DFT results

We ran DD-RSH-CAM on strontium substituting for yttrium in beta-YPS (C2/m, #12) (1 in 6) and found that its computed maximum gap around the Fermi energy is 5.878 eV, its computed energy gap between occupied and unoccupied states is 1.582 eV, its total spin moment m<sub>s</sub> of the cell is 1 μ_B and its highest spin magnetic moment among all atomic sites is 0.371 μ_B.

When zirconium substituting for lutetium in Lu<sub>2</sub>MnSe<sub>4</sub> (I4<sub>1</sub>/amd, #141) (1 in 8) is calculated with HSE06 (remark: doubtful: the moment doesn't fit the electron count, so bands are partly filled on this k-mesh), the computed maximum gap around the Fermi energy is 1.190 eV, the computed energy gap between occupied and unoccupied states is 0.000 eV, the total spin moment m<sub>s</sub> of the cell is 19.5 μ_B and the highest spin magnetic moment among all atomic sites is 4.463 μ_B.

When HfTiNi<sub>2</sub>Si<sub>2</sub> (R3m, #160) is calculated with HSE06, the computed maximum gap around the Fermi energy is 0.949 eV and the computed energy gap between occupied and unoccupied states is 0.949 eV.

In the lab, Si0.8C0.2 (alloy, amorphous) shows a band gap of 2.0 eV (film, plasma-deposited from SiH4 and C2H4). We ran r2SCAN on B substituting for C in Si4C (C2) (1 in 8) and found that its computed maximum gap around the Fermi energy is 0.653 eV and its computed energy gap between occupied and unoccupied states is 0.000 eV.

When neutral interstitial copper in SrSiV<sub>2</sub>O<sub>8</sub> (P-3, #147) (36-atom cell) is calculated with vdW-DF-C09, the computed maximum gap around the Fermi energy is 1.822 eV and the computed energy gap between occupied and unoccupied states is 0.000 eV.

We ran LDA on La2CdZnAs2O2 (P-4m2) and found that its computed maximum gap around the Fermi energy is 0.834 eV and its computed energy gap between occupied and unoccupied states is 0.834 eV.

We ran HSE06 on a neutral Se vacancy (site 1 of 6) in Ge8SSe6Te (P1) (32-atom cell) and found that its computed maximum gap around the Fermi energy is 0.250 eV and its computed energy gap between occupied and unoccupied states is 0.000 eV.

In the lab, GeO2 (P42/mnm) shows a band gap of 4.68 eV (rutile). When rutile germanium(IV) oxide (P4<sub>2</sub>/mnm, #136) is calculated with HISS, the computed maximum gap around the Fermi energy is 5.406 eV and the computed energy gap between occupied and unoccupied states is 5.406 eV.

We ran HSE06 on selenium substituting for antimony in Al<sub>7</sub>As<sub>5</sub>Sb<sub>2</sub> (I-4m2, #119) (1 in 4) and found that its computed maximum gap around the Fermi energy is 1.304 eV and its computed energy gap between occupied and unoccupied states is 0.000 eV.

We ran HSE06 on P substituting for Sb in Ga4GeSb2Te (I-42m) (1 in 10) and found that its computed maximum gap around the Fermi energy is 0.933 eV and its computed energy gap between occupied and unoccupied states is 0.933 eV.

We ran LDA on neutral interstitial oxygen in titanium orthosilicate (P-42<sub>1</sub>m, #113) (48-atom cell) and found that its computed maximum gap around the Fermi energy is 1.723 eV and its computed energy gap between occupied and unoccupied states is 1.723 eV.

We ran DSH on a neutral Au vacancy in Na4AuCoO5 (Cmcm) (44-atom cell) (remark: doubtful) and found that its computed maximum gap around the Fermi energy is 1.871 eV and its computed energy gap between occupied and unoccupied states is 0.000 eV.

We ran r²SCAN-L on LiCaN (P4<sub>2</sub>/mmc, #131) and found that its computed maximum gap around the Fermi energy is 1.300 eV and its computed energy gap between occupied and unoccupied states is 1.300 eV.

When chlorine substituting for sulfur in MgCd<sub>5</sub>STe<sub>5</sub> (P3m1, #156) (1 in 4) is calculated with HSE06, the computed maximum gap around the Fermi energy is 1.128 eV and the computed energy gap between occupied and unoccupied states is 0.000 eV.

In the lab, SrSnO3 (orthorhombic perovskite, Pnma) shows a band gap of 4.27 eV (indirect). We ran PBEsol+SOC on strontium tin oxide (Imma, #74) and found that its computed maximum gap around the Fermi energy is 1.861 eV and its computed energy gap between occupied and unoccupied states is 1.861 eV.

We ran r²SCAN+D4 on InGa<sub>5</sub>Al<sub>2</sub>N<sub>8</sub> (P-4m2, #115) and found that its computed maximum gap around the Fermi energy is 2.334 eV and its computed energy gap between occupied and unoccupied states is 2.334 eV.

We ran PBEsol on antimony substituting for sulfur (site 3 of 3) in Ag<sub>2</sub>SiS<sub>3</sub> (P2<sub>1</sub>/c, #14) (1 in 12) (remark: doubtful: the moment doesn't fit the electron count, so bands are partly filled on this k-mesh) and found that its computed maximum gap around the Fermi energy is 0.797 eV and its computed energy gap between occupied and unoccupied states is 0.000 eV.

When cadmium substituting for magnesium in RbKMgCl<sub>4</sub> (I4mm, #107) (1 in 5) is calculated with HSE06, the computed maximum gap around the Fermi energy is 5.677 eV and the computed energy gap between occupied and unoccupied states is 5.677 eV.

When a neutral rubidium vacancy in Rb<sub>2</sub>PdSSe (Imm2, #44) (35-atom cell) is calculated with HSE06, the computed maximum gap around the Fermi energy is 1.985 eV and the computed energy gap between occupied and unoccupied states is 0.000 eV.

We ran HSE06 on calcium substituting for zirconium in pyrochlore lanthanum zirconium oxide (1 in 8) and found that its computed maximum gap around the Fermi energy is 4.747 eV, its computed energy gap between occupied and unoccupied states is 0.000 eV, its total spin moment m<sub>s</sub> of the cell is 2 μ_B and its highest spin magnetic moment among all atomic sites is 0.234 μ_B.

When a neutral boron vacancy (3-fold site) in cesium octahydridotriborate (Cmcm, #63) (72-atom cell) is calculated with DD-RSH-CAM, the computed maximum gap around the Fermi energy is 5.185 eV, the computed energy gap between occupied and unoccupied states is 3.072 eV, the total spin moment m<sub>s</sub> of the cell is 1 μ_B and the highest spin magnetic moment among all atomic sites is 0.076 μ_B.

When Mn2O3 (Ia-3) is measured, the band gap is 1.4 eV (film, optical absorptance). We ran PBEsol+SOC on α-manganic oxide (Ia-3, #206) and found that its computed maximum gap around the Fermi energy is 0.268 eV and its computed energy gap between occupied and unoccupied states is 0.000 eV.

Experiment gives LuVO4 (I41/amd) a band gap of 3.79 eV (normal-incidence reflectance maximum). When scheelite-type lutetium vanadate is calculated with HSE06, the computed maximum gap around the Fermi energy is 4.176 eV and the computed energy gap between occupied and unoccupied states is 4.176 eV.

When cobalt substituting for phosphorus (site 1 of 5) in beryllium diphosphide (C2/c, #15) (1 in 48) is calculated with r²SCAN+rVV10, the computed maximum gap around the Fermi energy is 0.887 eV and the computed energy gap between occupied and unoccupied states is 0.887 eV.

When Cd3S2Se (P63mc) is calculated with HSE06, the computed maximum gap around the Fermi energy is 1.772 eV and the computed energy gap between occupied and unoccupied states is 1.772 eV.

We ran HSE06 on Be<sub>2</sub>HgZn<sub>3</sub>Te<sub>6</sub> (Cm, #8) and found that its computed maximum gap around the Fermi energy is 1.908 eV and its computed energy gap between occupied and unoccupied states is 1.908 eV.

When strontium substituting for cadmium in cadmium carbodiimide (R-3m, #166) (1 in 13) is calculated with CAM-B3LYP, the computed maximum gap around the Fermi energy is 6.654 eV and the computed energy gap between occupied and unoccupied states is 6.654 eV.

When cerium substituting for lanthanum (19-fold site) in La<sub>2</sub>Ti<sub>2</sub>SiO<sub>9</sub> (C2/m, #12) (1 in 4) is calculated with r2SCAN, the computed maximum gap around the Fermi energy is 2.978 eV and the computed energy gap between occupied and unoccupied states is 0.000 eV.

We ran HSE06 on a neutral lead vacancy (next to 2 S and 4 Te) in Pb<sub>6</sub>STe<sub>5</sub> (P-1, #2) (24-atom cell) and found that its computed maximum gap around the Fermi energy is 1.127 eV and its computed energy gap between occupied and unoccupied states is 0.000 eV.

In experiments on undoped In2S3 (I41/amd), the band gap is 2.12 eV (powder, optical characterisation). When antimony substituting for sulfur (site 1 of 3) in tetragonal diindium trisulfide (1 in 24) is calculated with HSE06 (remark: doubtful: a missing or small moment may come from starting with too little spin, or none), the computed maximum gap around the Fermi energy is 0.452 eV, the computed energy gap between occupied and unoccupied states is 0.000 eV, the total spin moment m<sub>s</sub> of the cell is 0.000 μ_B and the highest spin magnetic moment among all atomic sites is 0.000 μ_B.

When Cd2HgSeTe2 (C2) is calculated with HSE06, the computed maximum gap around the Fermi energy is 0.914 eV and the computed energy gap between occupied and unoccupied states is 0.914 eV.

We ran PBEsol on C substituting for N (3-fold site) in KH8N3 (C2221) (1 in 18) (remark: doubtful) and found that its computed maximum gap around the Fermi energy is 1.698 eV.